| Compound | Space group | Case | measured | Method | Volume [A^3/atom] |
|---|---|---|---|---|---|
| MgCd$_{3}$Hg$_{3}$Te$_{7}$ | R3m | (0001) biaxial strain, ε = +1% | - | GGA-PBEsol | 34.7 |
| Na$_{2}$LiTe$_{3}$ | Cmcm | - | - | GGA-PBEsol | 29.1 |
| zinc-blende CdS | F-43m | - | volume = 24.81 Å³/atom (diffraction) | r2SCAN meta-GGA | 25.5 |
| LaAgO$_{2}$ | R$\bar{3}$m | uniaxial [0001] strain of +2% | - | GGA-PBEsol | 19.0 |